Computed values

CsCuGe2 (P42/mmc) / HSE / theoretical band gap 1.27 eV
Mn2InB2 (Cmmm) / HISS / theoretical band gap 0.00 eV
LiBrF<sub>4</sub> (I-4, #82) / HSE12 / theoretical band gap 5.81 eV
Cs2La2ZnCdSe6 (Amm2) / ωB97X / theoretical band gap 7.61 eV
LiTaOsPb (F-43m, #216) / GGA-PBEsol / theoretical band gap 0.68 eV
ReB2 (R-3m), +1.6% biaxial strain in the (10-10) plane, other dimensions held / GGA-PBEsol / theoretical band gap 0.00 eV
Mg2SSe (R-3m), +0.5% biaxial strain in the (0001) plane / RS-DDH / theoretical band gap 3.12 eV
YBO<sub>2</sub>S (Cmc2<sub>1</sub>, #36) / DSH / theoretical band gap 5.31 eV
Mo<sub>3</sub>Ge<sub>4</sub>Si<sub>2</sub> (C222, #21) / HSE / theoretical band gap 0.30 eV
SnSTe (R-3m), on the lattice of TiSTe / HSE06+D3(BJ) / theoretical band gap 0.00 eV
MgCd<sub>2</sub>S<sub>3</sub> (P3m1, #156), -3% biaxial (0001) strain at constant perpendicular cell length / HSE / theoretical band gap 2.61 eV
KTaAs2 (I-42d), +1.6% biaxial strain in the (001) plane / DD-r2SCANH / theoretical band gap 1.10 eV
baddeleyite-type titanium dioxide / B3PW91 / theoretical band gap 4.07 eV; vs measured: TiO2 (anatase, I41/amd): band gap 3.2 eV
TiHfSi<sub>2</sub> (Pmc2<sub>1</sub>, #26), lattice fixed to that of TiNbSi<sub>2</sub> / optB86b-vdW / theoretical band gap 0.00 eV
SrPt4Ag (F-43m) / HISS / theoretical band gap 0.00 eV
InGaPSb (R3m, #160) / HISS / theoretical band gap 0.00 eV
Cs2InGaH4 (Amm2) / TASK / theoretical band gap 1.75 eV
MgWS4 (P2/c), -4.5% biaxial strain in the (100) plane / HSE / theoretical band gap 0.63 eV
Y<sub>3</sub>ZrTi<sub>2</sub>N<sub>6</sub> (C2/m, #12) / HSE / theoretical band gap 0.00 eV
ScFeGa<sub>5</sub> (P4/mmm, #123) / LDA (VWN) / theoretical band gap 0.00 eV
AgGaSe2O8 (C2/m) / HSE / theoretical band gap 3.39 eV
NaZnAsO4 (I-4), +1% uniaxial strain along [100] / r²SCAN / theoretical band gap 3.66 eV
M'-lutetium tantalate (P2/c, #13), biaxially strained by +2.4% in the (100) plane / optB88-vdW / theoretical band gap 4.27 eV
Ti2PdTe3Se3 (R3), on the lattice of PdPt2Te3Se3 / DFT-LDA / theoretical band gap 0.00 eV